First-principles data

compound; space group; functional; result; measured
RuOF3; Cc; r²SCAN; formation energy -1.71 eV per atom; -
CsClO4; Cmcm; r²SCAN; volume 19.4 Å³ per atom; CsClO4 (F-43m): volume 21.01 Å³/atom (diffraction)